Computed values

Crystal	Space group	Case	measured	Theory	Remark	Result
AlB7P8	P-6m2	at 6 GPa	-	PBE+D3(BJ)	-	unit-cell edge length a 6.523 Å; unit-cell edge length c 6.131 Å; crystal density 2.576 g/cc; nearest-neighbor distance averaged over all atoms 1.862 Å; shortest center-to-vertex distance in the B coordination polyhedron 1.798 Å; distance from B to its farthest first-shell neighbor 1.885 Å
PdPtGeSi	No. 31	at the lattice parameters of PdNiGeSi	-	DFT-PBEsol	-	density of electronic states g(E) within roughly 0.2 eV on either side of the Fermi level 0.236 states/eV per atom
CoRu2Cu	No. 187	-	-	PET-OMat-S (machine-learned potential)	-	wavenumber of the lowest-lying optical phonon at the Brillouin zone centre (negative if imaginary) 93.46 1/cm
rutile titanium dioxide	-	+2.4% (110) biaxial strain, out-of-plane dimension fixed	unstrained TiO2 (anatase, I41/amd): electron mass 1 m_e (approximate)	DFT-PBEsol	doubtful	electron effective mass 0.92 m₀
Ta5NbC6	No. 174	at a pressure of 6 GPa	-	MACE-MPA-0 (machine-learned potential)	-	atomic volume 12.0 Å³ per atom
CdZnO2	No. 26	+2.25% isotropic strain within the (010) plane	-	DFT-r2SCAN	-	calculated band gap 0.41 eV
Ga5AlSbAs5	Pm	-	-	GFN1-xTB (tight binding)	-	atomic volume 24.4 Å³ per atom
fluorite-type cobalt disilicide	-	uniaxial strain ∥ [111]: +2%, transverse dimensions constant	-	DFT-PBE	-	wavenumber of the lowest-lying optical phonon at the Brillouin zone centre (negative if imaginary) 304.2 1/cm
WRuIr2	No. 25	uniaxial strain ∥ [001]: +2%, transverse dimensions constant	-	DFT-PBEsol	-	nearest-neighbor distance averaged over all atoms 2.692 Å; shortest center-to-vertex distance in the Ir coordination polyhedron 2.677 Å; distance from Ir to its farthest first-shell neighbor 2.858 Å
AgPbAs	No. 131	-	-	SevenNet-0 (machine-learned potential)	-	single-crystal elastic constant C11 98.70 GPa; single-crystal elastic constant C12 21.63 GPa; single-crystal elastic constant C13 19.54 GPa; single-crystal elastic constant C33 24.01 GPa; single-crystal elastic constant C44 -4.81 GPa
CsAu3Se2	No. 164	-	-	DFT-PBE	-	wavenumber of the lowest-lying optical phonon at the Brillouin zone centre (negative if imaginary) 25.53 1/cm
rhombohedral Ba2BiTaO6	-	-2% isotropic strain within the (0001) plane	Ba2BiTaO6 (R-3): band gap 3.2 eV (film, 40 nm, optical absorption)	PBE0@PBE	-	calculated band gap 4.42 eV
HfZrMo4N6	R3	-0.8% biaxial strain in the (0001) plane	-	DFT-PBE	-	unit-cell edge length a 5.036 Å; unit-cell edge length c 17.40 Å; crystal density 9.614 g/cc; nearest-neighbor distance averaged over all atoms 2.202 Å; shortest center-to-vertex distance in the Mo coordination polyhedron 2.188 Å; distance from Mo to its farthest first-shell neighbor 2.233 Å
NiSi	Fm-3m	-	NiSi (Pnma): formation enthalpy -86.3 kJ/mol, or -0.447 eV/atom	DFT (LDA)	doubtful: it includes the strain energy of another functional's geometry	enthalpy of formation -0.01 eV/atom
Ge4S2SeTe	No. 8	uniaxial strain ∥ [001]: +3%, transverse dimensions constant	-	DFT-PBEsol	doubtful: the gap is so narrow that the bands may be inverted	electron effective mass 0.15 m₀
CuZnO2	P-6m2	-	-	DFT-PBE	-	atomic volume 11.4 Å³ per atom
Mn3Fe3GaGe	No. 99	+2.25% (001) biaxial strain, out-of-plane dimension fixed	-	DFT-PBE	-	total magnetic moment per atom 1.55 Bohr magnetons per atom
Cu2FeSnS4	Fmm2	+3% biaxial strain in the (001) plane	-	DFT-PBEsol	-	largest atomic spin magnetic moment 3.049 μB
TiNbAlC	P-3m1	-	-	DFT-PBEsol	-	enthalpy of formation -0.68 eV/atom
ScTaC2	P63/mmc	-	-	PET-MAD-S 1.6 (machine-learned potential)	-	incompressibility 203 GPa
CsPbBr2I	No. 123	-0.8% isotropic strain within the (100) plane	-	DFT-PBE	-	calculated band gap 1.30 eV
PtNi3Al4	No. 65	-	-	DFT-PBEsol	-	atomic volume 12.4 Å³ per atom
NbWS3Se	P3m1	+2% biaxial strain in the (0001) plane	-	GFN1-xTB (tight binding)	-	atomic volume 17.7 Å³ per atom
pyrite-type rhodium diselenide	-	-	-	DFT-r2SCAN	-	density of electronic states g(E) within roughly 0.4 eV on either side of the Fermi level 0.667 states/eV per atom
aluminum (Al)	No. 225	-3.6% (110) biaxial strain, out-of-plane dimension fixed	-	DFT-r2SCAN	doubtful: it includes the strain energy of another functional's geometry	energy relative to the unstrained structure 18.66 meV/atom
ZrRuSi	No. 189	+2% isotropic strain within the (11-20) plane	unstrained ZrRuSi (P-62m): volume 15.78 Å³/atom (diffraction)	PET-MAD-S 1.6 (machine-learned potential)	-	atomic volume 16.3 Å³ per atom
fcc calcium	-	-	-	DFT-PBEsol	doubtful: the average over energy may be far from the value at the Fermi level itself, and can even change the other way	density of electronic states g(E) within roughly 0.2 eV on either side of the Fermi level 1.290 states/eV per atom
Mn3Sn	P63/mmc	-0.5% biaxial strain in the (0001) plane	-	MACE-MPA-0 (machine-learned potential)	-	energy relative to the unstrained structure 0.429 meV/atom; half-trace of the in-plane stress tensor (compression negative) -1.067 GPa
CsSn2AsBr2	P-6m2	-	-	DFT-PBE	without LO-TO splitting	highest-frequency Γ mode without LO–TO splitting 150 1/cm
Cu4BiAs3S4	Pm	+1.6% biaxial strain in the (001) plane	-	DFT-PBEsol	-	unit-cell edge length a 5.499 Å; b 3.922 Å; unit-cell edge length c 11.32 Å; crystal density 5.551 g/cc; nearest-neighbor distance averaged over all atoms 2.303 Å; shortest center-to-vertex distance in the As coordination polyhedron 2.287 Å
SiSn	R3m	-3% biaxial strain in the (0001) plane	-	GFN1-xTB (tight binding)	-	energy relative to the unstrained structure 17.50 meV/atom; half-trace of the in-plane stress tensor (compression negative) -3.471 GPa
L10 NiAu	-	antiferromagnetic order between adjacent (110) planes	-	r2SCAN+rVV10	-	total magnetic moment per atom 0.00 Bohr magnetons per atom